DFT results

At the SevenNet-0 (machine-learned potential) level, AlCu$_2$GeY (space group I4mm) (at 5 GPa) shows a V/N of 16 Å³ per atom. According to rev-vdW-DF2, Hf$_4$S$_9$TeZr (space group P3m1) (-0.5% isotropic strain within the (0001) plane) has an average DOS within approximately ±0.4 eV of the Fermi level of 0.183 states/eV per atom, a strain energy of 0.558 meV per atom and a mean in-plane stress (negative in compression) of -0.779 GPa. According to DFT (r2SCAN), Cs$_2$F$_6$LaNa (space group I4/m) has a V/N of 20 Å³ per atom. At the DFT (r2SCAN) level, HfNiSi$_4$Ta$_2$ (space group Pmm2) (at 3 GPa) shows a V/N of 15 Å³ per atom. According to DFT (r2SCAN), LaNaO$_6$Sn$_2$ (space group P4/mmm) has an electron effective mass m* of 0.25 m0. At the PBEsol+D3(BJ) level, AsGa$_2$Sb (space group Amm2) (remark: doubtful: it includes the strain energy of another functional's geometry) shows an E$_f$ of -0.1 eV/atom. According to DFT (r2SCAN), InNZr$_2$ (space group P6$_3$/mmc) (+0.8% isotropic strain within the (0001) plane) has an average DOS within approximately ±0.2 eV of the Fermi level of 0.412 states/eV per atom, a strain energy of 1.545 meV per atom and a mean in-plane stress (negative in compression) of 1.884 GPa. At the DFT-PBEsol level, GaHg$_2$NaS$_4$ (space group I-42m) (constrained to the AgHg$_2$GaS$_4$ lattice) shows a VRH shear modulus G of 8.79 GPa, a Young's modulus (Voigt–Reuss–Hill average) of 25.23 GPa, a C11 of 72.25 GPa, a C12 of 66.08 GPa and a C13 of 59.49 GPa. At the r²SCAN+D3(BJ) level, C4H5N3O5 (space group P-1) (+1.5% biaxial strain in the (001) plane, other dimensions held) shows a strain energy of 0.713 meV per atom and a mean in-plane stress (negative in compression) of 0.777 GPa. According to DFT (r2SCAN), Na3GaI4 (space group I4/mmm) (+3% uniaxial strain along [110], other dimensions held) has a calculated E$_g$ of 2.4 eV. At the PBEsol+DMFT level, C11b NbSi2 (space group I4/mmm) shows a largest persistent d-electron local moment in the paramagnet of 0.084 μB, a largest instantaneous d-electron local moment of 1.720 μB and a ratio of the quasiparticle effective mass to the band mass of 1.065. At the rVV10 level, C7H8As2O2 (space group Cc) shows an E$_f$ of -0.1 eV/atom. At the r²SCAN+rVV10 level, Mo$_8$TaW$_2$ (space group C2/m) shows an average DOS within approximately ±0.4 eV of the Fermi level of 0.495 states/eV per atom. At the r²SCAN0 level, ilmenite-type ZnSnO3 (space group R-3) (-3% uniaxial strain along [0001], other dimensions held) shows a calculated minimum direct energy gap of 4.744 eV. In the lab, unstrained ZnSnO3 (R-3) shows a band gap of 3.7 eV (powder, optical absorption). At the hybrid DFT (HSE06) level, Al$_2$N$_2$Ti$_3$V (space group P-3m1) (remark: doubtful: it includes the strain energy of another functional's geometry) shows an E$_f$ of -1.2 eV/atom. According to LC-ωPBE, K2NiF4-type Ca$_2$GeO$_4$ (+1.5% axial strain along [110] at fixed cross-section) has a calculated minimum direct energy gap of 11.10 eV. According to Stillinger-Weber (force field), Cd$_3$Hg$_2$S$_8$Zn$_3$ (space group P3m1) (-1% strain applied along the [0001] axis) has a strain energy of 0.742 meV per atom and a uniaxial stress σ (positive in tension) of -1.046 GPa. According to HISS, CH$_7$N$_7$O$_4$ (space group Pc) (-2% isotropic strain within the (001) plane) has a calculated E$_g$ of 4.2 eV. According to r²SCAN0, F$_3$GaV (space group Pm-3m) (+2% isotropic strain within the (001) plane) has a magnetization M of 0.0 μ_B/atom. At the DFT-PBEsol level, Al5PAs3Sb (space group C2) (C2 order with 50% unlike pairs) shows an E$_f$ of -0.4 eV/atom. According to LAK, AgMnRhSn (space group F-43m) has a magnetization M of 1.1 μ_B/atom. At the DFT (r2SCAN) level, Ag10Te4SeS (space group C2) shows a minimum first-shell coordination distance d$_{min}$ of Te of 2.726 angstrom and a longest Te–neighbour distance in the first coordination sphere of 3.097 angstrom. According to hybrid DFT (HSE06), Ge$_3$Ru$_2$ (space group R-3c) (+0.5% isotropic strain within the (10-10) plane) has a c lattice constant of 18.88 angstrom, a mass density of 8.301 g/cc, an average nearest-neighbor distance of 2.400 angstrom, a minimum first-shell coordination distance d$_{min}$ of Ge of 2.399 angstrom, a longest Ge–neighbour distance in the first coordination sphere of 2.510 angstrom and an out-of-plane strain normal to (10-10) of -0.514 %. Measurements on unstrained Ge3Ru2 (orthorhombic Ge3Ru2 type, Pbcn) find a density of 9.23 g/cm³ (X-ray density). At the r²SCAN+rVV10 level, Fe$_5$Ni$_6$Sn (space group C2/m) shows an average DOS within approximately ±0.4 eV of the Fermi level of 0.623 states/eV per atom, a spin polarization P close to the Fermi level of -51.85 % and a largest on-site spin moment of 3.004 μB. At the HISS level, HfS$_3$SeW (space group R3m) shows a calculated E$_g$ of 0.0 eV. At the hybrid DFT (HSE06) level, Ac$_2$Cl$_2$SeTe (space group P-3m1) shows a bulk elastic modulus of 51 GPa. At the r²SCAN+D3(BJ)-ATM level, vacancy-ordered double perovskite Cl$_6$PtRb$_2$ (space group Fm-3m) (+1% isotropic strain within the (001) plane) (remark: doubtful) shows an electron effective mass m* of 0.72 m0. At the hybrid DFT (HSE06) level, Hf$_2$NbO$_8$Ti (space group C222) shows a magnetization M of 0.1 μ_B/atom. At the TASK level, CSe$_2$ (space group R-3c) shows an orientationally averaged effective hole mass (harmonic average) of 2.195 m0. At the SOGGA11 level, Ca2RuPdZn (space group Imm2) shows an average DOS within approximately ±0.2 eV of the Fermi level of 0.744 states/eV per atom. At the DFT-PBEsol level, Ti4SnC2Se (space group P-6m2) (at 10 GPa) shows a V/N of 13 Å³ per atom. According to DFT-PBEsol, AlO$_2$SY (space group P4mm) has a C33 of 177.3 GPa, a C44 of 47.82 GPa, a 50th-percentile optical transition energy of 7.591 eV, a ν$_H$ of 0.269, a polycrystalline longitudinal sound velocity of 7.229 km/s and an isotropic aggregate V$_S$ of 4.065 km/s.